DFT results

compound	space group	method	result	measured
rubidium europium molybdenum oxide (RbEuMo2O8)	P4/nnc, No. 126	HSE	calculated direct gap E_g^dir 3.12 eV	-
sodium zinc tin sulfide (Na2ZnSn2S6)	Fdd2, No. 43	HSE	calculated direct gap E_g^dir 2.83 eV; calculated band gap including spin-orbit coupling 2.82 eV; calculated smallest direct gap including spin–orbit coupling (SOC) 2.82 eV	band gap = 2.71 eV (orthorhombic)
Ag2PbSnF8	P2/m	HSE	calculated direct gap E_g^dir 3.85 eV; calculated band gap including spin-orbit coupling 3.59 eV; calculated smallest direct gap including spin–orbit coupling (SOC) 3.74 eV	-
barium tin sulfide (Ba2Sn2S5)	C2/m, No. 12	HSE	calculated direct gap E_g^dir 1.09 eV; calculated band gap including spin-orbit coupling 0.27 eV; calculated smallest direct gap including spin–orbit coupling (SOC) 1.09 eV	-
As4CdGe2Zn	I-4, No. 82	HSE	calculated direct gap E_g^dir 0.71 eV; calculated band gap including spin-orbit coupling 0.62 eV; calculated smallest direct gap including spin–orbit coupling (SOC) 0.62 eV	-
silver zinc zirconium fluoride (Ag2ZnZr2F14)	C2/m, No. 12	HSE	calculated direct gap E_g^dir 3.04 eV	-
AtBaNiO6	C2, No. 5	r2SCAN+U	calculated direct gap E_g^dir 1.02 eV; calculated band gap including spin-orbit coupling 0.92 eV	-
francium tin arsenide (Fr2SnAs2)	Ibam, No. 72	r2SCAN+rVV10	calculated direct gap E_g^dir 1.30 eV; calculated band gap including spin-orbit coupling 0.98 eV; calculated smallest direct gap including spin–orbit coupling (SOC) 1.30 eV	-
orthorhombic GeMgN2	Pna21, No. 33	HSE	calculated direct gap E_g^dir 4.14 eV; calculated band gap including spin-orbit coupling 4.14 eV	GeMgN2 (Pna21): band gap = 4.28 eV (film, optical transmittance)
strontium calcium iron hydride (SrCa2FeH8)	P-3m1, No. 164	HSE	calculated direct gap E_g^dir 4.09 eV; calculated band gap including spin-orbit coupling 3.37 eV	-
KMgSbTe3	P21/m, No. 11	HSE	calculated direct gap E_g^dir 1.78 eV; calculated band gap including spin-orbit coupling 1.34 eV; calculated smallest direct gap including spin–orbit coupling (SOC) 1.54 eV	-
Sr2P4O12·6H2O	P-1, No. 2	r²SCAN	calculated direct gap E_g^dir 6.25 eV	-
BaY2CrN4	Cmcm	HSE	calculated direct gap E_g^dir 0.87 eV	-
Cs2Li2USe4	C2/m	HSE	calculated direct gap E_g^dir 2.75 eV	-
Pu(BH4)3	Fm-3c	HSE	calculated direct gap E_g^dir 3.20 eV	-
calcium chromium ruthenium oxide (Ca2CrRuO6)	P21/c, No. 14	HSE	calculated direct gap E_g^dir 1.96 eV	-
aluminum nitride (AlN)	R3m, No. 160	HSE	calculated direct gap E_g^dir 5.56 eV; calculated band gap including spin-orbit coupling 5.10 eV	AlN (2H, P63mc): band gap = 6.05 eV (direct); AlN (F-43m): smallest direct gap = 5.93 eV (film, spectroscopic ellipsometry)
hafnium iron ruthenium germanide (HfFeRuGe)	F-43m, No. 216	r²SCAN	calculated direct gap E_g^dir 0.35 eV; calculated band gap including spin-orbit coupling 0.29 eV	-
strontium aluminum titanium oxide (SrAl2TiO6)	C2/c, No. 15	HSE	calculated direct gap E_g^dir 5.88 eV; calculated band gap including spin-orbit coupling 5.80 eV	-
Ca3Ga3O14SbSi2	P321, No. 150	GW (G0W0 from r2SCAN)	calculated direct gap E_g^dir 6.69 eV; VBM quasiparticle weight Z 0.79; quasiparticle renormalization factor Z at the CBM 0.85; calculated band gap including spin-orbit coupling 6.62 eV; calculated smallest direct gap including spin–orbit coupling (SOC) 6.69 eV	-
RbTlF2	Pmc21	HSE	calculated direct gap E_g^dir 3.96 eV; calculated band gap including spin-orbit coupling 3.78 eV; calculated smallest direct gap including spin–orbit coupling (SOC) 3.78 eV	-
potassium titanium sulfide (K2Ti2S5)	C2/c, No. 15	HSE	calculated direct gap E_g^dir 2.39 eV; calculated band gap including spin-orbit coupling 2.17 eV	-
rubidium americium oxide (Rb4AmO4)	C2/m, No. 12	HSE	calculated direct gap E_g^dir 1.26 eV	-
α-AlH4K	-	HSE	calculated direct gap E_g^dir 6.22 eV; calculated band gap including spin-orbit coupling 6.22 eV	-